Calculated properties

Calculations on triclinic CaGe2O5 ((010) biaxial strain, ε = +3%) with HSE06 yield a volume of 11.9 Å³ per atom. Measurements on unstrained CaGe2O5 (P-1) find a volume of 11.35 Å³/atom (diffraction).